[DFT (PBE)] MoTa3O8 (Cm): formation energy per atom = -2.4 eV atom⁻¹
[DFT (PBE)] InGa₃N₂As₂ (Amm2), neutral point defect V_N (next to 4 Ga), 32-atom simulation cell, with respect to the elemental phases (remark: doubtful: it includes the strain energy of another functional's geometry): ΔEf = 0.5 eV
[PW91] TlGaSeTe(100) surface (P4/mbm), 8.5 Å thick film: calculated energy gap = 0.8 eV
[DFT (PBE)] Li₄Cl₃Br (C2/m) (remark: doubtful: it includes the strain energy of another functional's geometry): formation energy per atom = -1.8 eV atom⁻¹
[r2SCAN+D3(BJ)] LiOH (P4/nmm), atomically thin sheet, 5 layers thick: ionization potential (IP) = 5.2 eV
[PBE+D3(BJ)] bcc In(111) surface, 9.9 Å thick film (remark: doubtful): electronic DOS in a window of about ±0.2 eV centered on the Fermi energy = 0.374 states/eV per atom
[DFT (PBE)] zinc-blende GaP (F-43m): lattice parameter a = 5.503 angstrom [expt.: a = 5.451 Å (cubic, 300 K)]
[HSE06@PBE] GaN, slab cut parallel to the (10-10) plane, approx. thickness 11 Å, In instead of the outermost Ga: calculated energy gap = 1.4 eV
[DFT-LDA] CuPt-ordered InAlP2 (R3m): calculated energy gap = 1.3 eV [expt.: In0.5Al0.5P (zincblende random alloy, F-43m): smallest direct gap = 2.6 eV (film, low-temperature optical absorption)]
[DFT (PBEsol)] Ga₂ScN₃ (P6₃mc), neutral point defect Fᵢ, 48-site supercell (remark: doubtful): total magnetization of the cell = 0.013 μ_B, maximum local spin moment = 0.001 μ_B
[PBE+D3(BJ)] SbVS₄ (P-6m2), point defect Ge_Sb, on 1 of 4 sublattice sites: lattice parameter a = 3.340 angstrom, cell parameter along the c axis = 11.49 angstrom, ⟨d⟩ from the doped site to its 6 NNs = 2.480 angstrom, relative change in mean atomic volume = -4.076 %
[DFT (PBE)] rock-salt LaAs (Fm-3m): lattice parameter a = 6.193 angstrom, volumetric mass density = 5.979 g/cm^3, ⟨dNN⟩ = 3.097 angstrom, average nearest-neighbor distance around As (CN = 6) = 3.097 angstrom [expt.: a = 6.125 Å (NaCl type)]